DFT results

PET-OMAD-S (machine-learned potential) predicts that Cd2Hg2SeTe3 (space group R3m) has a heat of formation of -0.29 eV per atom.
PBEsol predicts that Pt2Ru4TaW (space group C2/m) has a bulk resistivity at room temperature of 17.0 μΩ cm.
MACE-MPA-0 (machine-learned potential) predicts that NbTaW6 (space group P4/mmm) (remark: without LO-TO splitting) has a highest optical phonon frequency at Γ of 247 1/cm.
PET-OMat-S (machine-learned potential) predicts that InMg3Rh3 (space group R-3m) (remark: without LO-TO splitting) has a highest optical phonon frequency at Γ of 309 1/cm.
PBEsol gives HfK2O6Te (space group Fm-3m) a computed direct gap Eg,dir of 2.474 eV.
HSE06 gives Ru5Ta (space group P-62m) a heat of formation of -0.14 eV per atom.
PBEsol predicts that GaAl4NAs4 (space group Imm2) (at 6 GPa) (remark: without LO-TO splitting) has a highest optical phonon frequency at Γ of 720 1/cm.
PBE0 gives AuCl2Li (space group I-42d) a computed Eg of 3.25 eV.
PBEsol gives Al5Rh4Ti (space group P4/mmm) an average volume per atom of 13.7 Å³/atom.
PBEsol predicts that bixbyite In2O3 (space group Ia-3) (-1.5% biaxial strain in the (111) plane) has an average volume per atom of 12.9 Å³/atom. Experimentally, unstrained In2O3 (Ia-3) has a volume of 12.94 Å³/atom (diffraction).
r2SCAN gives BN4PSi (space group R3) an average volume per atom of 11.7 Å³/atom.
M08-HX gives AgCl (silver(I) chloride) (space group P6_3mc) a computed Eg of 5.11 eV. Experimentally, AgCl (Fm-3m) has a band gap of 3.0 eV.
PBEsol predicts that Li2CdSnTeSe3 (space group Cm) (remark: doubtful) has a static relative permittivity of 10.0.
HISS gives F6IrPb (space group R-3) (remark: doubtful: it relaxed to a cell whose proportions differ from the given one's by over 8%) a maximum atom-resolved spin moment of 0.659 μ_B.
r2SCAN-L gives CaCu2O3 (space group Cmmm) a heat of formation of -1.52 eV per atom.
LDA gives NiCu2Al (space group P4/mmm) a c13 of 156.1 GPa, a c33 of 247.7 GPa, a c44 of 106.1 GPa and a Poisson's ratio (Voigt–Reuss–Hill average) of 0.334.
PET-OMAD-S (machine-learned potential) gives Na2PbBr4 (space group Cmmm) an average volume per atom of 31.1 Å³/atom.
PBEsol gives Ag2HfCl2Br4 (space group C2/m) a computed Eg of 1.75 eV.
rev-vdW-DF2 gives GaAs (gallium(III) arsenide) (space group P4/nmm) a density of states within about 0.2 eV of the Fermi energy of 0.258 states/eV per atom and a mean magnitude of the group velocity on the Fermi surface of 4.569 10⁵ m/s.
r2SCAN predicts that CaCu2P4 (space group I4/mmm) has a density of states within about 0.2 eV of the Fermi energy of 0.308 states/eV per atom.
mBEEF predicts that AlBP2 (space group P3m1) (P = 10 GPa) has an average volume per atom of 14.6 Å³/atom.
r2SCAN+rVV10 gives GeNi2SiTi2 (space group P4mm) a heat of formation of -0.74 eV per atom.
PBEsol predicts that Al3GaO6 (space group Pc) ([010] axis strained by +2%, remaining dimensions unchanged) has a static relative permittivity of 13.9.
PET-OMat-S (machine-learned potential) predicts that Hf2PbSiO8 (space group Cmm2) has a lowest optical phonon frequency at Γ (imaginary shown as negative) of 68.28 1/cm, a lattice thermal conductivity (κxx + κyy + κzz)/3 at 300 K of 5.182 W/(m·K) and a Tr(κL)/3 at 300 K with zero isotopic mass variance of 5.192 W/(m·K).